First-principles data

HSE gives Bi₄GeTe₇ in P-3m1, No. 164 a calculated minimum direct band gap of 0.75 eV. In the lab, it shows a band gap of 0.22 eV (0 K, intrinsic conductivity against temperature).
GGA-PBE gives baddeleyite-type titanium dioxide in P2₁/c, No. 14 a crystal density of 4.43 g/cm3, an energy relative to the most stable decomposition products of 70 meV atom⁻¹ and a cohesive energy of 6.83 eV/atom. Measurements on it find a density of 4.72 g/cm³ (akaogiite). Measurements on TiO2 (phase not stated) find a cohesive energy of 6.59 eV per atom (atomization enthalpy at 298 K, from measured heats, thermochemical cycle).